Simulation summary

SrPdIn4 in Cmcm by DFT-r2SCAN -> theoretical density 7.32 g cm⁻³, ΔE vs. competing phases 2 meV/atom, cohesive energy (E_coh) 3.14 eV/atom, N(E_F) 0.35 per eV per atom
Cu2 Ge1 S4 Sr1 in I222, no. 23 by DFT-r2SCAN -> lightest principal electron mass 0.38 m0, maximum directional electron effective mass 0.60 m0, conduction-band density of states effective mass 0.45 m0, CB to CB+1 separation ΔE at the CBM k-point 1.74 eV, minimum energy separation to the next conduction band for states near the CBM 1.67 eV, hole effective mass in the lightest direction 0.39 m0
SrZrV2O8 in I-4 by DFT-r2SCAN -> bulk modulus K 151 GPa
Ca1 Cd1 Ge2 N4 in I-4, no. 82 by DFT-HSE06 -> volume 13.2 Å³/atom
ZrIBr in P21/m by PBE+D3 -> calculated direct band gap 0.23 eV
D022 TaAl3 in I4/mmm by phonons alone in r2SCAN, at 300 K -> electron MFP at 300 K from r²SCAN 34.9 nm
Ba1 Sb4 Te2 Th2 in I4/mmm, no. 139 by r2SCAN+rVV10 -> total magnetic moment per atom 0.00 Bohr magnetons per atom
Pd2AuTe3Se3 in P31m by r2SCAN+rVV10 -> average 700–1350 nm optical absorption per particle volume for a small spherical nanoparticle in water 2.6 μm² per μm³, average 400–700 nm optical absorption per particle volume for a small spherical nanoparticle in water 13.2 μm² per μm³
demicheleite-(I) (bismuth sulfoiodide), start: r²SCAN by GW (G₀W₀@r2SCAN) -> calculated band gap 2.69 eV; vs experiment: band gap = 1.5 eV (powder, room-temperature diffuse reflectance)
Ga1 Ge1 Ir2 in Fm-3m, no. 225 by DFT-PBEsol -> theoretical density 15.52 g cm⁻³, N(E_F) 1.24 per eV per atom
Be1 Cl4 Cu1 K1 in I-4, no. 82 by DFT-r2SCAN -> theoretical density 2.49 g cm⁻³, ΔE vs. competing phases 23 meV/atom
paralaurionite (lead hydroxychloride) by DFT-HSE06 -> calculated direct band gap 3.82 eV